DFT results

Ta₃ZrC₄ (P-6m2) was studied in rSCAN, where its electronic density of states near the Fermi level (within about 0.2 eV) equals 0.390 states/eV per atom.
Pd₂PtAl₃ (P4/mmm) was studied in WC, where its electronic density of states near the Fermi level (within about 0.2 eV) equals 0.323 states/eV per atom.
Within HSE, Cd₄LaY (F-43m) is found to have an electronic density of states near the Fermi level (within about 0.2 eV) of 0.593 states/eV per atom.
Within HSE, ordered Hf₀.₅Ti₁.₅CN (I4/mmm) is found to have an electronic density of states near the Fermi level (within about 0.2 eV) of 0.248 states/eV per atom.
D019 Fe3Sn (P63/mmc) was studied in HSE, where its electronic density of states near the Fermi level (within about 0.2 eV) equals 0.315 states/eV per atom, its spin polarization near the Fermi level equals -23.81 % and its maximum local spin moment equals 3.076 μ_B. As measured, it has an ordered moment of 2.2 μB (for Fe, saturation magnetisation).
BaIn2Ga2 (I4/mmm) (+3.6% biaxial strain in the (110) plane, other dimensions held) was studied in r2SCAN+D3(BJ), where its electronic density of states near the Fermi level (within about 0.2 eV) equals 0.265 states/eV per atom.
Within TPSS, TaWCN (P-6m2) is found to have an electronic density of states near the Fermi level (within about 0.2 eV) of 0.176 states/eV per atom.
NbCu₂Pt (P4/mmm) was studied in rev-vdW-DF2, where its electronic density of states near the Fermi level (within about 0.2 eV) equals 1.214 states/eV per atom and its Fermi velocity averaged over the Fermi surface equals 3.096 10⁵ m/s.
Within GGA-PBEsol, PbCdSn2Sb4 (I-4) is found to have an electronic density of states near the Fermi level (within about 0.2 eV) of 0.433 states/eV per atom.
L10 iron platinum (P4/mmm) (at the lattice parameters of RuPt) was studied in vdW-DF-cx, where its electronic density of states near the Fermi level (within about 0.2 eV) equals 0.662 states/eV per atom, its Fermi velocity averaged over the Fermi surface equals 5.037 10⁵ m/s, its spin polarization near the Fermi level equals -42.71 % and its maximum local spin moment equals 2.942 μ_B. In experiments on FePt (P4/mmm), the ordered moment is 2.8 μB (for Fe, by neutron diffraction, on a bulk sample).
TaNb₂W₂Ru (Cmmm) was studied in r²SCAN, where its electronic density of states near the Fermi level (within about 0.2 eV) equals 0.782 states/eV per atom, its polarization-averaged intraband plasma energy equals 5.529 eV and its orientation-averaged ρλ product equals 9.267 10⁻¹⁶ Ω m².
Within optB88-vdW, VB₃ (R-3m) (at the lattice parameters of WB₃) is found to have an electronic density of states near the Fermi level (within about 0.2 eV) of 0.506 states/eV per atom.